First-principles data

## trigonal Al2MoV3C2 in P3m1, trigonal
PET-OMat-S (machine-learned potential) results
min. optical phonon freq. at Γ (imag. as negative): 93.56 cm⁻¹

## CuGeF6 in P3
SevenNet-0 (machine-learned potential) results
V/N: 12.8 Å^3/atom

## wurtzite indium(III) phosphide in P6_3mc, hexagonal
DFT (r2SCAN) results
VRH shear modulus G: 34.25 GPa
aggregate Young's modulus Y (VRH): 88.00 GPa
C11: 117.5 GPa
C12: 49.01 GPa
C13: 35.75 GPa
observed: InP (F-43m): shear modulus = 34 GPa; InP (zincblende, F-43m): Young's modulus = 92 GPa (single crystal, 300 K, any direction within (111) plane, derived from measured elastic constants, ultrasound velocity)

## BeMg6Te7 in R3
r2SCAN-L results
V/N: 31.5 Å^3/atom

## tetragonal Nb2CuSb3 in P-4m2, tetragonal
MACE-MPA-0 (machine-learned potential) results
V/N: 20.0 Å^3/atom

## trigonal Zr2Hf2CN3 in P3m1, trigonal, under 4.5 GPa pressure
DFT (LDA) results
calculated E_gap: 0.00 eV

## monoclinic Cd2Ge3O8 in C2/m, monoclinic, under uniaxial strain of +2.4% in the [100] direction, other dimensions fixed
DFT (PBEsol) results
strain energy per atom: 4.379 meV per atom
tension-positive uniaxial stress: 5.336 GPa

## triclinic C7H7ClO4 in P-1, triclinic, under 2 GPa pressure
PBEsol+D3(BJ) results
remark: doubtful
effective mass of electrons: 6.13 m0

## monoclinic C14H8O2 in P2_1/c, monoclinic
PET-OMAD-S+D3(BJ) (machine-learned potential) results
bulk modulus K: 11 GPa

## SrGaTaO5 in C2/c
DFT (LDA) results
remark: doubtful: it includes the strain energy of another functional's geometry
ΔHf: -2.98 eV atom⁻¹

## trigonal ordered Hg0.375Mg0.625S0.875Se0.125 in P3m1, trigonal
DFT (PBEsol) results
harmonic average of the effective mass of holes over crystal directions: 0.349 m0

## trigonal PbCa2Cl6 in P-31m, trigonal, (0001) biaxial strain, ε∥ = +1.5%, ε⊥ = 0
SOGGA11-X results
calculated Eg^dir: 6.647 eV

## monoclinic C6H8N2O2 in P2_1/c, monoclinic, ε_biax = +2.4% in the (001) plane
RS-DDH results
calculated E_gap: 4.50 eV

## tetragonal Pd5Pt2Cr3 in P4/mmm, tetragonal
PBEsol+SOC results
density of states within about 0.2 eV of the Fermi energy: 1.061 states/eV per atom
maximum atom-resolved spin moment: 0.538 Bohr magnetons
largest absolute orbital contribution to an atom's magnetic moment: 0.007 Bohr magnetons

## RePd5Ge in P4/mmm
DFT (PBEsol) results
density of states within about 0.2 eV of the Fermi energy: 1.066 states/eV per atom

## rhombohedral Ga5In2PAs6 in R3m, rhombohedral
PET-OMAD-S (machine-learned potential) results
ΔHf: -0.26 eV atom⁻¹

## tetragonal silver indium diselenide, (110) biaxial strain, ε∥ = +1%, ε⊥ = 0
hybrid DFT (HSE06) results
calculated Eg^dir: 0.967 eV
strain energy per atom: 1.832 meV per atom
mean in-plane normal stress in the tension-positive convention: 1.020 GPa
observed: unstrained AgInSe2 (I-42d): band gap = 1.18 eV

## tetragonal In2Cu2NiAuZr2 in P-4m2, tetragonal
DFT (r2SCAN) results
C33: 169.7 GPa
C44: 77.97 GPa
Poisson's ratio (Voigt–Reuss–Hill average): 0.337
isotropic aggregate VP: 4.584 km s⁻¹
transverse wave speed cT in a polycrystalline solid: 2.273 km s⁻¹
elastic Debye temperature θD: 296.1 K

## monoclinic Bi2SnAgTe4 in P2/m, monoclinic, under 2 GPa pressure
DFT (PBEsol) results
density of states within about 0.2 eV of the Fermi energy: 0.560 states/eV per atom

## orthorhombic SnPdCuAg in Pmmm, orthorhombic
hybrid DFT (HSE06) results
remark: doubtful: it includes the strain energy of another functional's geometry
ΔHf: -0.25 eV atom⁻¹

## rhombohedral BaRbCl3 in R-3, rhombohedral
r2SCAN+D3(BJ) results
remark: doubtful: it includes the strain energy of another functional's geometry
ΔHf: -2.64 eV atom⁻¹

## tetragonal TlInSe2 in I4/mcm
DFT (LDA) results
C33: 85.54 GPa
C44: 15.54 GPa
Poisson's ratio (Voigt–Reuss–Hill average): 0.292
isotropic aggregate VP: 2.808 km s⁻¹
transverse wave speed cT in a polycrystalline solid: 1.523 km s⁻¹
elastic Debye temperature θD: 169.7 K
observed: C33 = 83.54 GPa (single crystal, ultrasonic pulse-echo overlap), C44 = 11.88 GPa (single crystal, ultrasonic pulse-echo overlap)

## trigonal Be3Mg3Se5Te in P3m1, trigonal
DFT (r2SCAN) results
harmonic average of the effective mass of holes over crystal directions: 0.413 m0
VRH shear modulus G: 25.28 GPa
aggregate Young's modulus Y (VRH): 66.25 GPa
C11: 94.87 GPa
C12: 37.62 GPa

## orthorhombic ordered MgS0.6Te0.4 in Immm, orthorhombic
r2SCAN+rVV10 results
V/N: 20.8 Å^3/atom